First-principles data

MACE-MPA-0 (machine-learned potential) predicts that Cl₂O₂Sr₂Zn (space group C2/m, monoclinic) has a cell volume per atom of 21 Å³/atom.

r2SCAN predicts that LuNb₂O₈Sc (space group Cm, monoclinic) has a cell volume per atom of 14 Å³/atom.

PBEsol gives CuY₂Zn (space group P4/mmm, tetragonal) a cell volume per atom of 21 Å³/atom.

MACE-MPA-0 (machine-learned potential) predicts that CdSn₈Zn₃ (space group Pm3̄m, cubic) has a cell volume per atom of 27 Å³/atom.

LDA predicts that CaPd₂Zr₂ (space group I4/mmm, tetragonal) has a cell volume per atom of 22 Å³/atom.

PBEsol gives InSn (space group P4/mmm) a cell volume per atom of 26 Å³/atom.

r²SCAN+SOC gives InTa₃ (space group P4/mmm, tetragonal) a cell volume per atom of 19 Å³/atom.

r²SCAN+SOC predicts that Cd₄Mg₂Se₅Te (space group P3m1, trigonal) has a cell volume per atom of 29 Å³/atom.

PBEsol gives BaMg₂O₃ (space group Immm, orthorhombic) a cell volume per atom of 13 Å³/atom.

PBEsol gives CdGa₄P₄Se (space group R3m, rhombohedral) a cell volume per atom of 21 Å³/atom.

LDA gives CuHg2GaTe4 (space group I-4) a cell volume per atom of 30 Å³/atom.

HSE06 predicts that Cs2BaZn2Se3S (space group Cm) has a cell volume per atom of 33 Å³/atom.

LDA gives magnesium cyanamide (MgCN₂) (space group R3̄m, rhombohedral) (+1% uniaxial strain along [0001]) a cell volume per atom of 10 Å³/atom.

PET-OMAD-S (machine-learned potential) predicts that AlB2N3 (space group P3m1) (-0.5% uniaxial strain along [11-20]) has a cell volume per atom of 7 Å³/atom.

r²SCAN+SOC predicts that CSiSn (space group Cm, monoclinic) has a cell volume per atom of 17 Å³/atom.

HSE03 predicts that AsKNa₂ (space group Pmmn, orthorhombic) has a cell volume per atom of 30 Å³/atom.

r2SCAN predicts that HfZr2 (space group P6/mmm) has a cell volume per atom of 23 Å³/atom.

PET-MAD-S 1.6 (machine-learned potential) predicts that La3O4Cl (space group P4/mmm) has a cell volume per atom of 19 Å³/atom.

PBEsol+D3(BJ) predicts that zinc oxide (ZnO) (space group R3m, rhombohedral) (+3% uniaxial strain along [0001]) has a cell volume per atom of 12 Å³/atom. In experiments on unstrained ZnO (P63mc), the volume is 11.90 Å³/atom (293 K, diffraction).

r²SCAN+D3(BJ) predicts that Cs2AuBi (space group Cmcm) has a cell volume per atom of 43 Å³/atom.

r²SCAN+D3(BJ) gives B1 aluminum nitride a cell volume per atom of 8 Å³/atom. When AlN (P63mc) is measured, the volume is 10.43 Å³/atom (diffraction).

PET-OMAD-S (machine-learned potential) predicts that InAl3N4 (space group Amm2) (+3% biaxial strain in the (001) plane) has a cell volume per atom of 12 Å³/atom.

PBEsol gives half-Heusler lithium zinc antimonide a cell volume per atom of 21 Å³/atom.

PET-MAD-S 1.6 (machine-learned potential) gives As₂In₇Sb₅ (space group R3m, rhombohedral) a cell volume per atom of 33 Å³/atom.